Computed values

When MnCoAl2 [P4/mmm] is calculated with DFT-PBEsol, the volume is 11.8 Å³/atom. We ran PET-OMAD-S (machine-learned potential) on monoclinic SnCdTeSe [C2, #5] and found that its volume is 26.6 Å³/atom. Experiment gives TiAg (P4/mmm) a volume of 17.17 Å³/atom (diffraction). When gamma-CuTi-type TiAg is calculated with MACE-MPA-0 (machine-learned potential), the volume is 17.6 Å³/atom. In experiments on NiCl2 (R-3m), the volume is 20.31 Å³/atom (diffraction). We ran PBE+D3(BJ) on CdCl2-type nickel chloride and found that its volume is 19.5 Å³/atom.